Task: estimate the PET-MAD-S 1.6 (machine-learned potential) result for rhombohedral Li4NaF5 (R-3m, #166).
Answer: volume 8.8 Å³/atom

Q: What does r2SCAN give for trigonal Hf3Nb3Al6C10 (P3m1, #156) (at 10 GPa)?
A: The density of states within about 0.4 eV of the Fermi level is 0.196 states/eV per atom.

Task: estimate the MACE-MPA-0 (machine-learned potential) result for rhombohedral CoNi4Si10 (R-3m, #166).
Answer: shear modulus (Hill average) 55.78 GPa, Young's modulus (Hill average) 151.1 GPa, elastic constant C11 255.5 GPa, elastic constant C12 136.9 GPa, elastic constant C13 127.9 GPa and elastic constant C33 265.7 GPa

Q: What does MACE-MPA-0 (machine-learned potential) give for orthorhombic Nb2AsP (Imm2, #44) (+1% uniaxial strain along [100], other dimensions held)?
A: The energy relative to the unstrained cell is 1.703 meV/atom and the uniaxial stress, positive in tension is 3.236 GPa.

Q: What does GFN1-xTB (tight binding) give for GeSi7 (R3) (remark: without LO-TO splitting)?
A: The highest zone-center phonon is 390 cm-1.

Task: estimate the MACE-MPA-0 (machine-learned potential) result for KNbO3 (Pm-3m).
Answer: volume 13.4 Å³/atom
Measurements on KNbO3 (P4mm) find a volume of 12.98 Å³/atom (diffraction).

Task: estimate the MACE-MPA-0 (machine-learned potential) result for monoclinic HfTi3Si2Ge2 (Pm, #6) (at 3 GPa).
Answer: volume 15.7 Å³/atom

Q: What does PBEsol give for CsCl-type LuCd?
A: The volume is 23.6 Å³/atom.

Q: What does PBEsol give for rhombohedral Cd6As3Sb (R-3m, #166)?
A: The volume is 26.3 Å³/atom.

Task: estimate the BLYP result for cubic Cs2SnF6 (Fm-3m, #225).
Answer: theoretical band gap 5.83 eV

Q: What does WC give for ZnBi2GeO6 (R3) (on the lattice of ZnBi2SnO6)?
A: The theoretical smallest direct gap is 3.138 eV.

Q: What does r2SCAN+rVV10 give for trigonal In2GaAsSb2 (P3m1, #156) (at 6 GPa)?
A: The lowest optical phonon at the zone centre (negative if imaginary) is 19.67 cm⁻¹.

Task: estimate the PET-OMat-S (machine-learned potential) result for tetragonal GaAl2As3 (I-4m2, #119).
Answer: volume 23.6 Å³/atom

Task: estimate the PBE result for hexagonal Cd2SSe (P6_3mc, #186).
Answer: volume 27.9 Å³/atom

Task: estimate the PBEsol result for orthorhombic FeCoPdCu (Pmmm, #47).
Answer: magnetic moment 1.22 μB/atom

Q: What does PBE+U give for trigonal Co2Ni2Nb2O9 (P-3c1, #165)?
A: The lattice constant a is 5.193 Å and the lattice constant c is 14.22 Å.

Task: estimate the PET-OMAD-S (machine-learned potential) result for β-MoSi2 (P6222) (+3.6% biaxial strain in the (0001) plane) (remark: without LO-TO splitting).
Answer: highest zone-center phonon 411 cm-1
As measured, unstrained MoSi2 (I4/mmm) has a highest zone-centre phonon of 440 cm⁻¹ (Raman scattering).

Q: What does TPSS give for rhombohedral YAlO3 (R3m, #160)?
A: The formation energy is -3.36 eV/atom.
In the lab, YAlO3 (perovskite, Pnma) shows a formation enthalpy of -1813.4 kJ/mol (298 K).

Task: estimate the PBEsol result for tetragonal KLaSn2O6 (P4/mmm, #123).
Answer: density 6.378 g/cm³, mean distance to the nearest neighbour 2.180 Å, lattice constant a 4.040 Å, lattice constant c 8.157 Å and mean distance from the Sn site to its 6 nearest neighbours 2.042 Å

Task: estimate the MACE-MPA-0 (machine-learned potential) result for HfZr2NbO8 (Pmm2) (+2% biaxial strain in the (001) plane).
Answer: volume 11.8 Å³/atom

Q: What does rev-vdW-DF2 give for orthorhombic GeF2 (Pnma, #62) (+3% uniaxial strain along [010])?
A: The longest distance from F to its first shell of neighbours is 2.002 Å and the mean transverse strain is -0.774 %.

Q: What does LDA give for rhombohedral CoAl (R-3m, #166) (spins alternating (11-20) planes) (remark: doubtful: it includes the strain energy of another functional's geometry)?
A: The energy relative to the ferromagnetic start is -13.61 meV per Co atom.

Q: What does PBE give for trigonal Ba2TiVS6 (P-3m1, #164) (-2% biaxial strain in the (0001) plane)?
A: The magnetic moment is 0.03 μB/atom.

Task: estimate the PBEsol result for wurtzite ZnO (+3% biaxial strain in the (0001) plane).
Answer: volume 12.1 Å³/atom
Experimentally, unstrained ZnO (P63mc) has a volume of 11.90 Å³/atom (293 K, diffraction).